DFT results

When CsF3Mn (Pm-3m) is measured, the ordered moment is 4.77 μB (for Mn, 10 K, neutron powder diffraction). We ran DFT (r2SCAN) on 6H-CsF<sub>3</sub>Mn and found that its largest local magnetic moment (spin contribution) is 4.610 μB.
We ran DFT (PBEsol) on Fe5Co4Mn (space group P4/mmm) and found that its largest local magnetic moment (spin contribution) is 2.698 μB.
When the barium iron hafnium oxide BaFe<sub>2</sub>HfO<sub>6</sub> (space group R-3c) is calculated with PBE+U, the largest local magnetic moment (spin contribution) is 4.250 μB.
We ran hybrid DFT (HSE06) on YFeO3 (space group Pm-3m) and found that its largest local magnetic moment (spin contribution) is 3.967 μB.